At the r2SCAN+D4 level, triclinic ordered GeSe$_{0.25}$S$_{0.75}$ (P$\bar{1}$) shows a volume of 22.0 Å³/atom.
At the DFT-r2SCAN level, Dy3Ag3Bi4 (I-43d) shows a volume of 25.8 Å³/atom.
According to DFT-r2SCAN, Cu23Ag17 (P1) has a volume of 14.0 Å³/atom.
According to r2SCANh, wurtsalt ZnZrN$_{2}$ (P3m1) has a volume of 12.2 Å³/atom.
According to DFT-r2SCAN, rhombohedral La$_{2}$Ni$_{3}$Zn (R$\bar{3}$m) has a volume of 17.4 Å³/atom.
At the DFT-PBEsol level, rhombohedral Y$_{2}$Co$_{3}$Si (R$\bar{3}$m) shows a volume of 14.7 Å³/atom.
According to DFT-PBEsol, gamma-TiAl (P4/mmm) has a volume of 15.8 Å³/atom.
When Sm3GaO6 (Cmc21) is measured, the volume is 14.28 Å³/atom (diffraction). At the DFT-r2SCAN level, Sm3GaO6 (Cmc21) shows a volume of 14.3 Å³/atom.
At the DFT-r2SCAN level, orthorhombic CrAl$_{6}$ (Cmcm) shows a volume of 15.7 Å³/atom.
At the r2SCANh level, Mg15CdGa8P8N32 (P1) shows a volume of 11.0 Å³/atom.
According to DFT-r2SCAN, Ba3Zn3Ga2 (Cmcm) has a volume of 29.1 Å³/atom.
At the DFT-r2SCAN level, In7GaO12 (C2/c) shows a volume of 12.7 Å³/atom.
At the r2SCAN+rVV10 level, tetragonal Hf$_{2}$Bi (I4/mmm) shows a volume of 23.0 Å³/atom.
In experiments on Zr2Ag (I4/mmm), the volume is 21.08 Å³/atom (diffraction). According to DFT-r2SCAN, tetragonal Zr$_{2}$Ag (I4/mmm) has a volume of 21.3 Å³/atom.
At the r2SCAN+U level, quadruple perovskite SrCu$_{3}$Sn$_{4}$O$_{12}$ shows a volume of 11.4 Å³/atom.
In experiments on La3CuGeS7 (P63), the volume is 22.41 Å³/atom (296 K, diffraction). At the DFT-r2SCAN level, La3CuGeS7 (P63) shows a volume of 23.0 Å³/atom.